Calculated properties

## monoclinic CaAlInO4 (calcium aluminum indium oxide) (space group No. 11)
GGA-PBEsol results
shear modulus (Hill average): 49.17 GPa
Young's modulus (Hill average): 130.6 GPa
highest zone-centre vibration of the computed cell: 678.6 cm⁻¹
energy of mixing from CaAl2O4 and CaIn2O4 in the P21/m structure: 26.3 meV/atom
Poisson's ratio (Hill average): 0.328
longitudinal speed of sound in a polycrystal: 6.304 km/s

## tetragonal Ti2CuSn intermetallic (space group No. 123)
HSE12s results
remark: without LO-TO splitting
highest zone-center phonon frequency: 297 cm-1

## tetragonal Al3P2As (space group No. 115)
GGA-PBEsol results
transverse speed of sound in a polycrystal: 3.916 km/s
elastic Debye temperature: 468.8 K

## tetragonal NiPdZn2As2 (nickel palladium zinc arsenide) (space group No. 115)
HSE06 hybrid DFT results
density of states within about 0.2 eV of the Fermi level: 0.212 states/eV per atom

## monoclinic LiScBr4 (lithium scandium bromide) (space group No. 10)
HSE06+D3 results
density: 3.681 g/cm³
mean distance to the nearest neighbour: 2.641 Å
lattice constant a: 6.769 Å
lattice constant b: 3.874 Å
lattice constant c: 6.713 Å
β of the conventional cell: 107.8 °

## CsHg2GaSe4 (space group I222)
r2SCAN meta-GGA results
mean electron effective mass: 0.27 m_e

## trigonal SbSBr (antimony sulfobromide) (space group No. 156)
HSE06+D3(BJ) results
remark: doubtful: it includes the strain energy of another functional's geometry
formation energy: -0.5 eV/atom

## WPtCu (space group P4/nmm)
PET-OMat-S (machine-learned potential) results
remark: without LO-TO splitting
highest zone-center phonon frequency: 220 cm-1

## Nb4AsP3 (space group C2), +1.5% biaxial strain in the (001) plane
r2SCAN meta-GGA results
lattice constant a: 4.838 Å
lattice constant b: 11.70 Å
lattice constant c: 4.736 Å
density: 6.683 g/cm³
mean distance to the nearest neighbour: 2.552 Å
shortest distance from P to its first shell of neighbours: 2.539 Å

## orthorhombic RaAlInTe4 (radium aluminum indium telluride) (space group No. 23), +2.4% uniaxial strain along [100]
r2SCAN meta-GGA results
volume: 39 Å³/atom

## orthorhombic Zr2Zn2Sn intermetallic (space group No. 65)
r2SCAN meta-GGA results
phonon-limited resistivity at 300 K: 44 μΩ cm

## tetragonal AgGa3As2Se2 (space group No. 115)
PET-OMAD-S (machine-learned potential) results
shear modulus (Hill average): 27.77 GPa
Young's modulus (Hill average): 72.28 GPa
elastic constant C11: 105.1 GPa
elastic constant C12: 27.24 GPa
elastic constant C13: 48.46 GPa
elastic constant C33: 87.46 GPa

## tetragonal PtAuZn intermetallic (space group No. 107)
GGA-PBEsol results
formation energy: -0.3 eV/atom

## orthorhombic Pb3CdSSe3 (space group No. 44), -1% biaxial strain in the (001) plane
rVV10 results
volume: 28 Å³/atom

## Zr8Co2NiPd (space group P422)
HSE06 hybrid DFT results
remark: without LO-TO splitting
highest zone-center phonon frequency: 210 cm-1

## monoclinic ordered GaAs0.8Sb0.2 (space group No. 8)
r2SCAN meta-GGA results
volume: 24 Å³/atom

## monoclinic InGaBSb3 (space group No. 9)
DFT-LDA results
hole mass (harmonic mean over directions): 0.124 m_e

## Cu2ZrS3 (space group C2/m)
AM05 results
volume: 18 Å³/atom

## MnNi5 (space group Cmmm), on the lattice of TaNi5
GGA-PBEsol results
net magnetic moment: 1.0 μB/atom

## monoclinic BaSr3Cu4Sb4 (barium strontium copper antimonide) (space group No. 12)
HSE06 hybrid DFT results
energy of mixing from BaCuSb and SrCuSb in the P63/mmc structure: 4.256 meV/atom

## MgZnO2 (space group R3m), at 2.5 GPa
r2SCAN meta-GGA results
calculated band gap: 2.3 eV
observed: Mg0.5Zn0.5O (alloy): band gap = 4.5 eV (film, metastable solid solution)

## rocksalt zirconium carbide
HSE06 hybrid DFT results
remark: doubtful: it includes the strain energy of another functional's geometry
formation energy: -1.0 eV/atom
observed: formation enthalpy = -197 kJ/mol (cubic)

## CuAgMnSnSe4 (space group I-4), on the lattice of CuAgHgSnSe4
HSE06 hybrid DFT results
net magnetic moment: 0.6 μB/atom

## tetragonal LaYAl2 intermetallic (space group No. 123)
PET-OMat-S (machine-learned potential) results
remark: without LO-TO splitting
highest zone-center phonon frequency: 209 cm-1

## tetragonal CaC2 (calcium carbide) (space group No. 136)
AFQMC results
cohesive energy: 5.752 eV/atom

## orthorhombic ordered ZnTe0.75Se0.25 (space group No. 38)
r2SCAN meta-GGA results
remark: without LO-TO splitting
highest zone-center phonon frequency: 202 cm-1

## rhombohedral RbLi2SbBr6 (space group No. 148), +1.6% biaxial strain in the (0001) plane, other dimensions held
vdW-DF-cx results
lowest optical phonon at the zone centre (negative if imaginary): 42.98 cm⁻¹

## CsCl-type NiMn, +3% uniaxial strain along [001]
GGA-PBEsol results
volume: 12 Å³/atom
observed: unstrained NiMn (Pm-3m): volume = 13.23 Å³/atom (diffraction)

## Heusler FeCo2Ge
PBEsol+DMFT results
largest lasting moment of a d shell in the paramagnet: 2.571 μB
largest instantaneous moment of a d shell: 2.760 μB

## monoclinic In5Ga intermetallic (space group No. 12)
HSE12s results
volume: 25 Å³/atom

## cubic Mg3Au4Sn intermetallic (space group No. 229)
PET-OMat-S (machine-learned potential) results
shear modulus (Hill average): 25.34 GPa
Young's modulus (Hill average): 68.71 GPa
elastic constant C11: 100.5 GPa
elastic constant C12: 68.96 GPa
elastic constant C44: 34.85 GPa
Poisson's ratio (Hill average): 0.356

## MgZnZr2Rh2 (space group Imma)
GGA-PBEsol results
formation energy: -0.5 eV/atom